First-principles data

Formula  Symmetry  Case  lab value  Functional  Remark  Result
strontium orthostannate (Sr₂SnO₄)  P4₂/ncm  Cr substitutional on Sn, 1-in-4 replacement  undoped Sr2SnO4 (Cmce): optical gap 4.6 eV (roughly, at an unstated temperature, by optical absorption)  WC  -  calculated width of the largest electronic gap close to EF 1.005 eV; calculated energy gap between occupied and unoccupied states 0.000 eV
Pb₃S₄Sn  P2₁/m  -  -  r²SCAN  -  calculated width of the largest electronic gap close to EF 0.848 eV; calculated energy gap between occupied and unoccupied states 0.848 eV
P₄SiSnZn₂  I4̄  -  -  r²SCAN  -  calculated width of the largest electronic gap close to EF 1.464 eV; calculated energy gap between occupied and unoccupied states 1.464 eV
stannite CdCu₂SnTe₄  -  Bi substitutional on Cd, 1-in-4 replacement  -  HSE  -  calculated width of the largest electronic gap close to EF 0.396 eV; calculated energy gap between occupied and unoccupied states 0.000 eV
OSb₂Sr₂Zn₂  P6₃/mmc  neutral interstitial Sr, 42-atom supercell  -  B1WC  -  calculated width of the largest electronic gap close to EF 0.934 eV; largest single-site spin moment (m_max) 0.000 μB
InGa2Al2P5  I-4m2  Cd substituting for Ga, 1 in 6  -  optB88-vdW  -  calculated width of the largest electronic gap close to EF 1.318 eV; calculated energy gap between occupied and unoccupied states 0.000 eV
GaO₈RuSr₄  Cmmm  Na substitutional on Sr (site 2 of 2), 12.5% Na substitution  -  LDA  not the ground state  calculated width of the largest electronic gap close to EF 1.292 eV; calculated energy gap between occupied and unoccupied states 0.000 eV
LiNaO₄Se  I4̄  N substitutional on O, 25% N substitution  -  PBEsol0  -  calculated width of the largest electronic gap close to EF 3.430 eV; calculated energy gap between occupied and unoccupied states 3.430 eV; total spin magnetic moment of the cell 1 μB; largest single-site spin moment (m_max) 0.587 μB
GaInN₄Sc₂  Pmmm  -  -  r²SCAN  -  calculated width of the largest electronic gap close to EF 0.828 eV; calculated energy gap between occupied and unoccupied states 0.828 eV
ilmenite cadmium metastannate  -  In substitutional on Sn, 1-in-8 replacement  undoped CdSnO3 (ilmenite, R-3): band gap 3.07 eV  HSE  -  calculated width of the largest electronic gap close to EF 2.264 eV; calculated energy gap between occupied and unoccupied states 0.000 eV; total spin magnetic moment of the cell 1 μB; largest single-site spin moment (m_max) 0.128 μB
AsCsZn  P6₃/mmc  -  -  HSE  -  calculated width of the largest electronic gap close to EF 1.074 eV; calculated energy gap between occupied and unoccupied states 1.074 eV
Br₁₂NiSc₇  R3̄  -  -  r²SCAN0  doubtful  calculated width of the largest electronic gap close to EF 2.148 eV
CdMgSe₃Zn  Imm2  Fe substitutional on Zn, 1-in-5 replacement  -  DSH  doubtful: the step to a band edge, which was taken from another method's bands, may not hold here  calculated width of the largest electronic gap close to EF 2.933 eV; calculated energy gap between occupied and unoccupied states 2.933 eV
Pb5Se4Te  I4/mmm  neutral Pb vacancy (next to 2 Se and 4 Te), 30-atom cell  -  HSE  -  calculated width of the largest electronic gap close to EF 0.802 eV; calculated energy gap between occupied and unoccupied states 0.000 eV
HfO₆SnSr₂  P2₁/c  neutral Sn antisite on the Sr site, 40-atom supercell  -  GW (G₀W₀@PBEsol)  -  calculated width of the largest electronic gap close to EF 5.226 eV; calculated energy gap between occupied and unoccupied states 5.226 eV
BaCrO₇P₂  P1̄  neutral interstitial Ba, 44-atom supercell  -  HSE  -  calculated width of the largest electronic gap close to EF 2.424 eV; calculated energy gap between occupied and unoccupied states 2.424 eV; total spin magnetic moment of the cell 18 μB; largest single-site spin moment (m_max) 3.996 μB